When MoGe (P213) is calculated with PBEsol, the formation energy from the elements is -0.20 eV per atom.
We ran HSE06@PBE on Hf3ZrO8 (Pmm2) and found that its theoretical direct band gap is 6.530 eV.
We ran PET-OMAD-S (machine-learned potential) on WMo<sub>2</sub> (C2/m) ((001) in-plane biaxial strain of -1%) and found that its volume per atom is 15.3 Å³/atom.
When HgZnSe<sub>2</sub> (P3m1) ((0001) in-plane biaxial strain of +1%) is calculated with PBEsol, the volume per atom is 25.9 Å³/atom.
When Ge<sub>2</sub>Bi<sub>2</sub>Se<sub>2</sub>Te<sub>3</sub> (Cm) is calculated with PBE (remark: doubtful: the gap is so narrow that the bands may be inverted), the electron effective mass is 0.16 m0.
When TiVO<sub>4</sub> (Cmmm) is calculated with PBEsol, the volume per atom is 10.0 Å³/atom.
We ran HSE06 on Cd<sub>3</sub>SnS<sub>2</sub>Se<sub>2</sub> (P3m1) (keeping the Cd<sub>3</sub>ZnS<sub>2</sub>Se<sub>2</sub> lattice) and found that its theoretical direct band gap is 1.953 eV.
We ran PBE on Cu2InAlO4 (C2/m) (-0.5% uniaxial strain along [100]) and found that its volume per atom is 12.4 Å³/atom.
We ran PBE on gallium nitride (GaN) ((11-20) in-plane biaxial strain of +3%) and found that its volume per atom is 12.3 Å³/atom. In experiments on unstrained GaN (P63mc), the volume is 11.52 Å³/atom (diffraction).
We ran PET-OMat-S (machine-learned potential) on InAl<sub>3</sub>AsBi<sub>3</sub> (Cm) and found that its bulk modulus is 42 GPa.
We ran r2SCAN on NaLiClI (R3m) and found that its theoretical E<sub>g</sub> is 3.99 eV.
When MgCaO<sub>2</sub> (R-3m) ((11-20) in-plane biaxial strain of -1%) is calculated with rigid-ion Morse (force field), the energy relative to the unstrained structure is 1.699 meV atom⁻¹ and the average in-plane normal stress (+ tensile, − compressive) is -2.376 GPa.
We ran AM05 on CuSiSb<sub>2</sub> (P4/mmm) (at p = 6 GPa) and found that its theoretical E<sub>g</sub> is 0.00 eV.
When Ti<sub>3</sub>Co<sub>2</sub>Ge<sub>2</sub>Si (Cmcm) is calculated with PBE, the net spin moment is 0.00 μB/atom.
We ran SevenNet-l3i5 (machine-learned potential) on Cd6SiGeO2 (Imm2) and found that its volume per atom is 19.1 Å³/atom.
We ran PBEsol on Mn<sub>3</sub>FeNi<sub>4</sub> (P4/mmm) ((001) in-plane biaxial strain of -2%) and found that its net spin moment is 1.97 μB/atom.